NaScBi$_2$O$_6$ (space group No. 146), -3% (0001) biaxial strain; r2SCAN (remark: without LO-TO splitting); top optical phonon 595 cm⁻¹
cubic perovskite CsHgF$_3$, under biaxial strain of -3.6% in the (111) plane, other dimensions fixed; LDA; energy relative to the unstrained cell 26.97 meV/atom; mean in-plane stress, positive in tension -6.585 GPa
NaAsS$_2$ (space group No. 6); WC; energy of formation -0.63 eV per atom
wurtzite BP; PBEsol; mean lattice thermal conductivity at 300 K 437.7 W/(m K); lattice thermal conductivity across the c axis at 300 K 465.6 W/(m K); lattice thermal conductivity along the c axis at 300 K 382.0 W/(m K); mean lattice thermal conductivity at 300 K with a single isotope of each element 478.0 W/(m K) [measured: BP (F-43m): thermal conductivity 490 W/(m K) (295 K, time-domain thermoreflectance); BP (zincblende, F-43m): thermal conductivity 4.6 W/(cm K)]
Mg$_2$PtZn (space group No. 225); r2SCAN; density of states within about 0.2 eV of the Fermi level 0.280 states/eV per atom; mean Fermi velocity 11.54 10⁵ m/s; Drude plasma energy (mean over directions) 7.912 eV; resistivity times mean free path, ρλ (mean over directions) 9.437 10⁻¹⁶ Ω m²
Ti3Te2Se (space group R32), on the lattice of Zr3Te2Se; HSE06; lowest optical phonon at the zone centre (negative if imaginary) 15.92 cm⁻¹
MgTe (space group No. 160); B1WC; calculated band gap 3.25 eV [measured: MgTe (phase not stated): band gap 3.49 eV]
MoTaW$_4$ (space group No. 65); WC (remark: doubtful: it includes the strain energy of another functional's geometry); energy of formation -0.06 eV per atom
ordered Mg$_{0.25}$Cd$_{0.75}$ (space group No. 139); PBEsol; resistivity times mean free path, ρλ (along c) 7.927 10⁻¹⁶ Ω m²
NbNi (space group No. 123); HSE06; calculated band gap 0.00 eV
SrH$_2$PbO$_2$BrCl (space group No. 8); HSE06+BSE; binding energy of the lowest direct exciton 0.554 eV; energy of the lowest bright exciton 3.887 eV; refractive index at 589 nm with excitons 2.147
ZrSnS$_4$ (space group No. 156), periodic 1/1 multilayer; LDA; volume 21.5 Å³ per atom
NaScSeTe (space group No. 24); PBEsol; lowest optical phonon at the zone centre (negative if imaginary) 44.88 cm⁻¹; mean electronic relative permittivity 6.128; long-wavelength refractive index (mean over directions) 2.475
Sc2TiN (space group Immm); SG4; energy of formation -0.98 eV per atom
Sr$_2$CdBi$_2$ (space group No. 36), fixed Sr$_2$MgBi$_2$ cell; PET-OMat-S (machine-learned potential) (remark: without LO-TO splitting); top optical phonon 132 cm⁻¹
Ni$_9$Ga$_2$Ge (space group No. 164); PBEsol; density of states within about 0.4 eV of the Fermi level 0.954 states/eV per atom; spin polarisation near the Fermi level -21.56 %; shear modulus (Hill average) 88.87 GPa; Young's modulus (Hill average) 233.8 GPa; highest zone-centre vibration of the computed cell 292.7 cm⁻¹; largest spin moment on one atom 0.213 μB
ordered ScZn$_{0.75}$Cd$_{0.25}$Sn (space group No. 44); PET-MAD-S 1.6 (machine-learned potential); volume 20.2 Å³ per atom
La$_2$AgAuIn$_2$Ga$_4$ (space group No. 5), -1.6% (001) biaxial strain; PET-OMat-S (machine-learned potential); volume 22.4 Å³ per atom
LiFeBr$_4$ (space group No. 82), fixed LiFeCl$_4$ cell; HISS (remark: doubtful: it relaxed to a cell whose proportions differ from the given one's by over 8%); net moment 0.83 μB per atom
YKSe$_2$ (space group No. 164); PET-OMat-S+D3(BJ) (machine-learned potential); mean lattice thermal conductivity at 300 K 4.197 W/(m K); lattice thermal conductivity across the c axis at 300 K 5.232 W/(m K); lattice thermal conductivity along the c axis at 300 K 2.128 W/(m K); mean lattice thermal conductivity at 300 K with a single isotope of each element 4.278 W/(m K)
wurtzite-derived Mg2SbN3 (space group Cmc21); LDA; calculated smallest direct gap 1.495 eV
Y$_5$SbBi$_4$ (space group No. 71); SCAN; density of states within about 0.2 eV of the Fermi level 0.134 states/eV per atom
cubic BaFeO3 (space group Pm-3m), +1.2% biaxial strain in the (111) plane; r2SCAN-L; volume 12.4 Å³ per atom [measured: unstrained BaFeO3 (R3m): volume 13.08 Å³/atom (293 K, diffraction)]
InBrI2 (space group Cm); LDA (remark: without LO-TO splitting); top optical phonon 245 cm⁻¹